DFT (PBEsol) gives a neutral Mg-on-Y antisite in Mg3Y3AgCuZn (space group P-6) (27-atom cell) a density of states within about 0.4 eV of the Fermi level of 0.780 states/eV per atom.
r2SCAN meta-GGA predicts that a neutral C interstitial in SnSi4C2Ge3 (space group Cm) (30-atom cell, from the pure elements) has a formation energy of 1.1 eV.
HISS gives the (100) tetragonal Co3FeSc4 surface (space group #139) (thickness t = 6.5 Å) a computed band gap of 0.0 eV.
WC predicts that a neutral phosphorus antisite on the iron site in grattarolaite (Fe3PO7) (space group #160) (33-atom host supercell) (remark: not the ground state) has a net spin moment of the cell of 38 μB and a largest spin moment on one atom of 3.932 μB.
optB86b-vdW predicts that cubic SnAg7 (space group #225) (remark: doubtful) has a density of states within about 0.4 eV of the Fermi level of 0.299 states/eV per atom.
SevenNet-l3i5+D3(BJ) (machine-learned potential) predicts that a neutral vacancy on the arsenic sublattice (site 3 of 5) in rhombohedral Al7As5Sb2 (space group #160) (42-atom simulation cell, with respect to the elemental phases) has a formation energy of 3.5 eV.
r2SCAN meta-GGA predicts that a neutral vacancy on the aluminum sublattice in rhombohedral Al2Fe5 (space group #166) (28-atom host supercell) has a mean outward shift of the defect site's first shell of neighbours of -0.069 Å and a largest shift of a host atom of 0.253 Å.
PET-MAD-S 1.6+D3(BJ) (machine-learned potential) predicts that tetragonal ThNAt (space group #129) has a formation energy of -2.0 eV/atom.
r2SCAN meta-GGA gives nickel incorporated on the cobalt sublattice in orthorhombic Ga4CoBa (space group #51) (substitution level 1/4) a density of states within about 0.4 eV of the Fermi level of 0.412 states/eV per atom.
HSE06 hybrid DFT gives hexagonal LiNaCO3 (space group #194) a computed band gap of 4.8 eV.
r2SCAN meta-GGA predicts that the (10-10) hexagonal Al3CuZr3Si2 surface (space group #189) (thickness t = 11.6 Å) has a mean distance to the nearest neighbour of 2.571 Å, a distance between the film's outermost nuclei of 10.11 Å and a shortest distance between two atoms of 2.467 Å.
HISS gives the (010) orthorhombic SnRbCl3 surface (space group #38) (thickness t = 15.2 Å) (remark: doubtful: the cells may differ in a second way, such as a distortion that only some of them made, so their differences needn't come from the stated change) an electron affinity of 2.6 eV.
DFT-LDA gives trigonal CrMo2NbN4 (space group #156) a density of states within about 0.4 eV of the Fermi level of 0.525 states/eV per atom.
MACE-MPA-0 (machine-learned potential) predicts that Al7RhNi6Ag2 (space group I-42m) has a shear modulus (Hill average) of 44.74 GPa, a Young's modulus (Hill average) of 121.5 GPa, a highest zone-centre vibration of the computed cell of 416.3 cm⁻¹, a Poisson's ratio (Hill average) of 0.358, a longitudinal speed of sound in a polycrystal of 5.485 km/s and a transverse speed of sound in a polycrystal of 2.582 km/s.
r2SCAN+rVV10 gives the (010) monoclinic SrSbO2Cl surface (space group #11) (thickness t = 12.5 Å) a computed smallest direct gap of 3.700 eV.
GAM gives a two-dimensional crystal of TiHfS2Se2 (remark: doubtful) an ionization energy of 5.6 eV.
OFR2 predicts that rhombohedral Cu3Pt (space group #166) has a density of states within about 0.4 eV of the Fermi level of 0.367 states/eV per atom.
WC gives tetragonal Ru2GdSi2 (space group #139) a density of states within about 0.4 eV of the Fermi level of 0.545 states/eV per atom, a spin polarisation near the Fermi level of -8.61 % and a largest spin moment on one atom of 6.970 μB. Experiment gives Ru2GdSi2 (I4/mmm) an ordered moment of 6.98 μB (tetragonal ThCr2Si2-type, for Gd, 5 K, neutron powder diffraction).
MACE-MPA-0 (machine-learned potential) predicts that the (110) surface of Sc4PS4 (space group I4/m) (5.8 Å film) has a surface energy of 0.9 J/m2.
HSEsol predicts that the (11-20) trigonal InAg2Au surface (space group #164) (thickness t = 9.1 Å) has a computed band gap of 0.0 eV.
HSE06 hybrid DFT predicts that a neutral Al vacancy in La2Ru2Al (space group Immm) (35-atom cell, from the pure elements) (remark: doubtful: it includes the strain energy of another functional's geometry) has a formation energy of 2.7 eV.
DFT-LDA gives the (110) tetragonal FeRu2Nb surface (space group #123) (thickness t = 4.4 Å) a density of states within about 0.2 eV of the Fermi level of 1.357 states/eV per atom, a spin polarisation near the Fermi level of -0.07 % and a largest spin moment on one atom of 2.683 μB.
r2SCAN+D3(BJ)-ATM gives a neutral Ca vacancy in Ca2NH (space group R-3m) (28-atom cell) a net spin moment of the cell of 2 μB and a largest spin moment on one atom of 0.560 μB.
HSE06 hybrid DFT gives a neutral native calcium interstitial in hexagonal Pd6YCa (space group #187) (24-atom simulation cell, with respect to the elemental phases) (remark: doubtful: it includes the strain energy of another functional's geometry) a formation energy of 3.3 eV.
HSE06+D3(BJ) predicts that chlorine incorporated on the selenium sublattice (site 5 of 6) in trigonal AlGa7Te2Se6 (space group #156) (substitution level 1/18) (remark: doubtful) has a net spin moment of the cell of 1 μB.
r2SCAN+D3(BJ) gives monoclinic PtTiSe3Te (space group #8) a lattice constant a of 6.460 Å, a lattice constant b of 3.729 Å, a lattice constant c of 11.43 Å, a density of 7.328 g/cm³, a mean distance to the nearest neighbour of 2.576 Å and a mean distance from Ti to its 6 nearest neighbours of 2.593 Å.
DFT (PBEsol) predicts that indium incorporated on the gallium sublattice (site 2 of 3) in tetragonal Ga8RuZr2 (space group #123) (substitution level 1/32) has a substitution energy of 0.4 eV.
DFT-LDA gives the (010) surface of Nb2W2Mo (space group Fmm2) (4.5 Å film) a computed band gap of 0.0 eV.
MGGAC predicts that rhombohedral FeBa3O4 (space group #167) has a computed widest gap near the Fermi level of 2.232 eV and a computed gap between filled and empty levels of 2.232 eV.
r2SCAN meta-GGA predicts that a (11-20) slab of IrB (about 14 Å thick, with rhodium in place of the outermost iridium) has a density of states within about 0.2 eV of the Fermi level of 0.450 states/eV per atom.
HSE06 hybrid DFT gives a neutral vacancy on the phosphorus sublattice in cubic RhP3 (space group #204) (32-atom host supercell) a density of states within about 0.4 eV of the Fermi level of 0.141 states/eV per atom.
r2SCAN meta-GGA predicts that iron incorporated on the copper sublattice in monoclinic Cu4Ag (space group #12) (substitution level 1/24) has a lattice constant a of 8.272 Å, a lattice constant b of 3.694 Å, a lattice constant c of 5.851 Å, a mean distance from the doped site to its 12 nearest neighbours of 2.622 Å and a change in volume per atom of 0.402 %.